Calculated properties

## SeTeZn₂ (space group R3m, #160), (11-20) surface plane, 8.3 Å film
HSE06@PBE results
computed E_gap: 2.6 eV
experiment: bulk ZnSe0.5Te0.5 (alloy, F-43m): band gap = 2.12 eV

## ilmenite-type O₃TiZn
PBEsol results
computed E_gap: 3.1 eV
experiment: band gap = 3.06 eV

## rock-salt ScN (space group Fm-3m), (110) surface, 16.0 Å film
HSE06 results
computed E_gap: 1.0 eV
experiment: bulk ScN (Fm-3m): band gap = 0.9 eV

## H2NiO2 (space group P-3m1), sheet, 3 layers
HSE06 results
computed E_gap: 3.1 eV
experiment: bulk H2NiO2 (P-3m1): band gap = 3.5 eV (powder, UV-Vis diffuse reflectance edge)